Computed values

When beta-NiAl (under uniaxial strain of +2% in the [111] direction) is calculated with DFT (PBEsol) (remark: without LO-TO splitting), the highest zone-center phonon frequency is 307 cm-1.
When InGaPAs in P-4m2 (+1.5% biaxial strain in the (001) plane, other dimensions held) is calculated with DFT-LDA (remark: without LO-TO splitting), the highest zone-center phonon frequency is 336 cm-1.
We ran SevenNet-0+D3(BJ) (machine-learned potential) on ordered In0.5Ga0.5S0.25Se0.75 in No. 156 (under uniaxial strain of -3% in the [11-20] direction) (remark: without LO-TO splitting) and found that its highest zone-center phonon frequency is 271 cm-1.
When AgCuN in No. 64 is calculated with PET-OMAD-S (machine-learned potential) (remark: doubtful: it relaxed to a cell whose proportions differ from the given one's by over 8%; without LO-TO splitting), the highest zone-center phonon frequency is 670 cm-1.
We ran MACE-MPA-0 (machine-learned potential) on HfTaGe2 in No. 123 (remark: without LO-TO splitting) and found that its highest zone-center phonon frequency is 203 cm-1.
We ran DFT (PBEsol) on YAg3C in Pm-3m (remark: without LO-TO splitting) and found that its highest zone-center phonon frequency is 432 cm-1.
When GaAlNP in R3m (at 2.5 GPa) is calculated with PBEsol+D3(BJ) (remark: without LO-TO splitting), the highest zone-center phonon frequency is 555 cm-1.
When cubic CaZrO3 in No. 221 is calculated with MACE-MPA-0 (machine-learned potential) (remark: without LO-TO splitting), the highest zone-center phonon frequency is 597 cm-1.
When SrSi2 in No. 166 is calculated with MACE-MPA-0 (machine-learned potential) (remark: without LO-TO splitting), the highest zone-center phonon frequency is 327 cm-1.
We ran rev-vdW-DF2 on SiC in No. 187 (uniaxial strain ∥ [1-100]: +2%, transverse dimensions constant) (remark: without LO-TO splitting) and found that its highest zone-center phonon frequency is 962 cm-1. Experiment gives unstrained SiC (3C (zinc blende), F-43m) a highest zone-centre phonon of 797.5 cm⁻¹ (292 K, FTIR reflectance).
We ran PBE+D3(BJ) on AlBNP in P-6m2 (-2.4% biaxial strain in the (0001) plane) (remark: without LO-TO splitting) and found that its highest zone-center phonon frequency is 1115 cm-1.
We ran DFT (PBEsol) on ordered Ge0.75Sn0.25O2 in No. 10 (remark: without LO-TO splitting) and found that its highest zone-center phonon frequency is 794 cm-1.